First-principles data

formula, space group, case, theory, remark, result, experimental value
indium(II) sulfide, -, "sheet, uniaxial strain of -2.4% parallel to the shortest primitive vector", r²SCAN, -, conduction-band effective mass 0.27 m0, -
ordered Hf₀.₂Zr₀.₈Se₂, "R3̄m, #166", -, MACE-MPA-0 (machine-learned potential), -, volume 22.1 Å3/atom, -
Sn6SSe3Te2, C2/m, "+2.4% biaxial strain in the (001) plane, other dimensions held", GGA-PBEsol, -, strain energy Es 11.44 meV/atom; average in-plane stress (σxx + σyy)/2 (tensile > 0) 2.644 GPa, -
ordered HgS₀.₈Te₀.₂, "I4̄m2, #119", keeping the Cd₅S₄Te lattice, GGA-PBEsol, -, theoretical E_gap 0.00 eV, -
ThCu₄Al₈, "I4/mmm, #139", -, AM05, -, DOS near EF (about ±0.4 eV) 0.394 states/eV per atom, -
In₃Ga₃As₅Sb, "Pm, #6", -, GGA-PBE, doubtful, modulus of rigidity (Hill average) 25.86 GPa; Young's modulus E in the Hill approximation 66.30 GPa; polycrystalline Poisson's ratio ν (Hill average) 0.282; HV (empirical estimate) 3.905 GPa; vL (polycrystal) 4.028 km s⁻¹; polycrystalline transverse sound velocity 2.220 km s⁻¹, -
LiPZr₂O₆, "P4/mmm, #123", -, GGA-PBE, -, volume 13.8 Å3/atom, -
ordered Hf₀.₅Zr₀.₅N, "P6̄m2, #187", "ε_[11̄00] = +0.5%, uniaxial", PET-OMAD-S (machine-learned potential), -, volume 11.6 Å3/atom, -
magnesium germanium nitride, "P2₁/c, #14", -, GGA-PBE, -, conduction-band effective mass 0.24 m0, -
tin(II) fluoride, "P4₁2₁2, #92", relaxed from P212121, PET-OMat-S (machine-learned potential), -, volume 19.4 Å3/atom, SnF2 (P212121): volume 18.11 Å³/atom (diffraction)
PdAuBi8, C222, -2.25% uniaxial strain along [010], GGA-PBE, -, DOS near EF (about ±0.2 eV) 0.555 states/eV per atom, -
Pt₃PdGe₂Si₂, "Pm, #6", -, GGA-PBE, -, DOS near EF (about ±0.2 eV) 0.254 states/eV per atom, -